When KH3Se2O6 in Pbcn is calculated with revPBE, the lattice parameter a is 17.711 Å, the length of lattice vector b is 6.897 Å and the cell parameter along the c axis is 6.867 Å.
We ran r2SCANh on claudetite (As2O3) in P21/c and found that its lattice parameter a is 4.575 Å, its length of lattice vector b is 13.198 Å, its cell parameter along the c axis is 6.815 Å and its angle between the a and c axes is 127.75 degrees. In experiments on it, a = 4.546, b = 13.001 Å (X-ray diffraction, on the paper's own axes).
When Ca₁₀Ge₁₆B₆O₅₁ in Pba2, orthorhombic is calculated with BLYP, the lattice parameter a is 15.444 Å, the length of lattice vector b is 26.953 Å and the cell parameter along the c axis is 4.820 Å.
We ran r2SCAN+D3 on LaNi in Cmcm, orthorhombic and found that its lattice parameter a is 3.788 Å, its length of lattice vector b is 10.854 Å and its cell parameter along the c axis is 4.310 Å. In experiments on it, a = 3.907, b = 10.81, c = 4.396 Å (on the paper's own axes).
We ran r2SCAN+rVV10 on ZrAu₂ in I4/mmm, tetragonal and found that its lattice parameter a is 3.554 Å and its cell parameter along the c axis is 8.794 Å. As measured, it has a = 3.544, c = 8.732 Å (MoSi2 type).
We ran OFR2 on spinel HgCr₂Se₄ and found that its lattice parameter a is 10.714 Å. Experimentally, it has a = 10.743 Å (spinel).
When LuRh₂ Laves phase is calculated with vdW-DF3-opt2, the lattice parameter a is 7.413 Å. When LuRh2 (Fd-3m) is measured, a = 7.412 Å (C15 Cu2Mg type).
When LaCuOTe in P4/nmm, tetragonal is calculated with r2SCANh, the lattice parameter a is 4.177 Å and the cell parameter along the c axis is 9.386 Å. Experimentally, LaCuOTe (P4/nmm) has a = 4.178 Å (single crystal, 153 K, single-crystal X-ray diffraction).
We ran DFT (r2SCAN) on EuCdGeSe₄ in Ama2, orthorhombic and found that its lattice parameter a is 10.746 Å, its length of lattice vector b is 10.637 Å and its cell parameter along the c axis is 6.718 Å. Experiment gives EuCdGeSe4 (Ama2) a = 10.752, b = 10.627, c = 6.674 Å (293 K, X-ray diffraction, on the paper's own axes).
When mullite-type BiMn₂O₅ is calculated with SCAN, the lattice parameter a is 7.514 Å, the length of lattice vector b is 8.542 Å and the cell parameter along the c axis is 5.720 Å. In the lab, it shows a = 7.53, b = 8.528, c = 5.754 Å (orthorhombic Pbam, phase P1 (magnetic ground state), 10 K, synchrotron powder XRD, on the paper's own axes).
When SrGe₂ in P-3m1, trigonal is calculated with DFT (PBE), the lattice parameter a is 4.171 Å and the cell parameter along the c axis is 5.182 Å. When SrGe2 (P-3m1) is measured, a = 4.104, c = 5.165 Å (experimental value quoted from Evers et al.).
When HgF2 in Fm-3m is calculated with DFT (r2SCAN), the lattice parameter a is 5.547 Å. Experiment gives it a = 5.55 Å (fluorite type (C1)).
When β-AgI is calculated with revTPSS, the lattice parameter a is 4.649 Å and the cell parameter along the c axis is 7.541 Å. When it is measured, a = 4.592, c = 7.512 Å (β, wurtzite, 300 K).
When Ba₆BiB₃S₁₂ in P2₁/c, monoclinic is calculated with vdW-DF3-opt2, the lattice parameter a is 12.834 Å, the length of lattice vector b is 21.031 Å, the cell parameter along the c axis is 8.302 Å and the angle between the a and c axes is 101.42 degrees.
When ZnCo2O4 in Fd-3m is calculated with BEEF-vdW, the lattice parameter a is 8.200 Å. Experiment gives it a = 8.06 Å (spinel).
When Pd3P2S8 in P-3m1 is calculated with LAK, the lattice parameter a is 7.161 Å and the cell parameter along the c axis is 7.318 Å. As measured, it has a = 6.836, c = 7.239 Å (trigonal, single crystal).
We ran HSEsol on VCl3 in R-3 and found that its lattice parameter a is 6.055 Å and its cell parameter along the c axis is 18.899 Å. Experimentally, it has a = 6.045 Å (FeCl3 type, X-ray powder diffraction).
When α-CaB₄O₇ is calculated with AM05, the lattice parameter a is 7.885 Å, the length of lattice vector b is 9.873 Å, the cell parameter along the c axis is 14.459 Å and the angle between the a and c axes is 120.79 degrees.
When Li2PbGeS4 in I-42m is calculated with DFT (PBEsol), the lattice parameter a is 6.497 Å and the cell parameter along the c axis is 7.678 Å. When it is measured, a = 6.522, c = 7.76 Å (tetragonal, 173 K).
We ran BEEF-vdW on NbCo₃ in P6₃mc, hexagonal and found that its lattice parameter a is 4.739 Å and its cell parameter along the c axis is 15.594 Å.
When Hg₃AsS₄Br in P6₃mc, hexagonal is calculated with OFR2, the lattice parameter a is 7.456 Å and the cell parameter along the c axis is 9.384 Å. When it is measured, a = 7.43, c = 9.364 Å (hexagonal).
We ran vdW-DF3-opt2 on CaZn₂P₂ in P-3m1, trigonal and found that its lattice parameter a is 4.012 Å and its cell parameter along the c axis is 6.759 Å. As measured, it has a = 4.038, c = 6.836 Å (trigonal P-3m1 Zintl phase, powder X-ray diffraction refinement).
We ran MS2 on 2-MnP₄ and found that its lattice parameter a is 5.094 Å, its length of lattice vector b is 5.812 Å, its cell parameter along the c axis is 5.862 Å, its unit cell angle ∠(b, c) is 107.51 degrees, its angle between the a and c axes is 115.97 degrees and its γ is 93.69 degrees. In the lab, it shows a = 5.861, b = 5.104, c = 5.836 Å (diffraction, on the paper's own axes).
When corundum-type Ti₂O₃ in R-3c, rhombohedral is calculated with revPBE, the lattice parameter a is 5.135 Å and the cell parameter along the c axis is 14.063 Å. When it is measured, a = 5.158, c = 13.611 Å (corundum, 296 K).
We ran SCAN on KYbSiS₄ in P2₁, monoclinic and found that its lattice parameter a is 6.364 Å, its length of lattice vector b is 6.576 Å, its cell parameter along the c axis is 8.477 Å and its angle between the a and c axes is 107.32 degrees. Experimentally, KYbSiS4 (P21) has a = 6.316, b = 6.557, c = 8.571 Å (single crystal, 298 K, single-crystal X-ray diffraction, on the paper's own axes).
When GdFe3(BO3)4 in R32 is calculated with AM05, the lattice parameter a is 9.562 Å and the cell parameter along the c axis is 7.579 Å. Experimentally, GdFe3(BO3)4 (R32) has a = 9.52, c = 7.544 Å (297 K, diffraction).
We ran rev-vdW-DF2 on B2 PdAl in Pm-3m, cubic and found that its lattice parameter a is 3.061 Å. When it is measured, a = 3.036 Å (CsCl type, high-temperature form).
When Cs₂In₂(Te₄O₁₀)(TeO₃)₂ in P-1, triclinic is calculated with revPBE, the lattice parameter a is 5.942 Å, the length of lattice vector b is 8.368 Å, the cell parameter along the c axis is 11.612 Å, the unit cell angle ∠(b, c) is 78.68 degrees, the angle between the a and c axes is 89.91 degrees and the γ is 73.39 degrees.
We ran revPBE+D3 on antifluorite Mg₂Sn and found that its lattice parameter a is 6.672 Å. In the lab, it shows a = 6.777 Å (fluorite type (C1)).
When BaMn2Sb2 in I4/mmm is calculated with r2SCAN+D4, the lattice parameter a is 4.401 Å and the cell parameter along the c axis is 14.309 Å. In experiments on it, a = 4.418, c = 14.4 Å (powder, Guinier X-ray diffraction).
We ran DFT (PBEsol) on MgCu₂ Laves phase and found that its lattice parameter a is 6.934 Å. Experimentally, it has a = 7.044 Å (cubic).
We ran revPBE+D3 on rock-salt AgCl and found that its lattice parameter a is 5.505 Å. In the lab, it shows a = 5.549 Å (chlorargyrite, rock salt, 299 K, X-ray diffraction).